According to r²SCAN, CrFe$_{2}$P$_{3}$ [P2$_{1}$/c] has a B$_{0}$ of 154 GPa.
At the r²SCAN level, Co3Ni4 [I4/mmm] shows a B$_{0}$ of 224 GPa.
According to r2SCAN+U, NiMoO$_{3}$ [P$\bar{1}$] has a B$_{0}$ of 183 GPa.
According to r²SCAN, WFe [Cmmm] has a B$_{0}$ of 237 GPa.
At the r2SCAN+rVV10 level, Hf$_{2}$Ni$_{3}$Cu$_{4}$Cd$_{2}$Zn [Cmc2$_{1}$] shows a B$_{0}$ of 160 GPa.
According to r2SCAN+U, Ca$_{2}$V$_{3}$O$_{8}$ [C2/m] has a B$_{0}$ of 132 GPa.
At the r2SCAN+rVV10 level, ilmenite TiSnO$_{3}$ shows a B$_{0}$ of 44 GPa. Experimentally, TiSnO3 (R-3) has a bulk modulus of 23 GPa (synchrotron powder diffraction in a diamond anvil cell to 19 GPa).
At the r2SCAN+U+rVV10 level, MnFe3In4O12 [P21/m] shows a B$_{0}$ of 190 GPa.
According to r²SCAN, Mn$_{4}$Co$_{4}$Ni [P$\bar{3}$m1] has a B$_{0}$ of 138 GPa.
At the r²SCAN level, anti-PbO-type CoS shows a B$_{0}$ of 37 GPa.
According to r2SCAN+D4, Sb [R$\bar{3}$m] has a B$_{0}$ of 27 GPa. Experiment gives Sb (rhombohedral, R-3m) a bulk modulus of 38.2 GPa.
At the r²SCAN level, NbCr$_{2}$GaC$_{2}$ [P6$_{3}$/mmc] shows a B$_{0}$ of 181 GPa.
At the r²SCAN level, FeB$_{3}$ [P2$_{1}$/m] shows a B$_{0}$ of 283 GPa.
At the r²SCAN level, Fe4Co8Al3P [Pm-3m] shows a B$_{0}$ of 211 GPa.
According to r2SCAN+U, LiCaCu$_{3}$Ru$_{3}$O$_{12}$ [R$\bar{3}$] has a B$_{0}$ of 175 GPa.
At the r²SCAN level, Mn$_{23}$Si$_{6}$ [Fm$\bar{3}$m] shows a B$_{0}$ of 104 GPa.
According to r2SCAN+rVV10, AgHg$_{2}$AlSe$_{4}$ [I$\bar{4}$2m] has a B$_{0}$ of 56 GPa.
At the r2SCAN+rVV10 level, FeRh3Bi12 [R-3] shows a B$_{0}$ of 73 GPa.
According to r²SCAN, Ru$_{2}$O$_{5}$ [Cmmm] has a B$_{0}$ of 202 GPa.
According to r²SCAN, In₂RuSbO₈ [No. 13] has a B$_{0}$ of 184 GPa.
According to r2SCAN+U, Fe$_{2}$TiO$_{4}$ [P2/c] has a B$_{0}$ of 114 GPa. Measurements on Fe2TiO4 (spinel (low-pressure phase), Fd-3m) find a bulk modulus of 144 GPa (powder, 300 K, equation-of-state fit to XRD volumes).
According to r2SCAN+U, FeMoO₃ [No. 194] has a B$_{0}$ of 200 GPa.
According to r²SCAN, PtHg [P4/n] has a B$_{0}$ of 69 GPa.
At the PBEsol level, ZrTi2Rh [Cmcm] shows a B$_{0}$ of 123 GPa.
At the PBEsol level, B20 FeGe [P2$_{1}$3] shows a B$_{0}$ of 188 GPa. In the lab, FeGe (P213) shows a bulk modulus of 130 GPa (cubic B20, 295 K, high-pressure synchrotron powder diffraction).
According to r²SCAN, Ti$_{8}$Co$_{2}$CuC$_{8}$ [Cmme] has a B$_{0}$ of 229 GPa.
According to r²SCAN, La$_{4}$Ni$_{2}$Ru [I$\bar{4}$2d] has a B$_{0}$ of 51 GPa.
At the r²SCAN level, AlB2-type ZrB2 [P6/mmm] shows a B$_{0}$ of 243 GPa. As measured, it has a bulk modulus of 240.1 GPa (single crystal, 300 K, rectangular parallelepiped resonance).
At the r2SCAN+rVV10 level, BaSrPb$_{2}$Sn$_{2}$ [P2/m] shows a B$_{0}$ of 37 GPa.
At the r²SCAN level, calcium ferrite-type MgAl2O4 [Pnma] shows a B$_{0}$ of 216 GPa. Experimentally, it has a bulk modulus of 213 GPa (calcium ferrite type, pressure derivative fixed to 4).
According to r2SCAN+rVV10, MgAl$_{2}$Se$_{4}$ [Pnma] has a B$_{0}$ of 60 GPa.
At the r²SCAN level, Mn$_{3}$Ga$_{2}$Ge [Amm2] shows a B$_{0}$ of 77 GPa.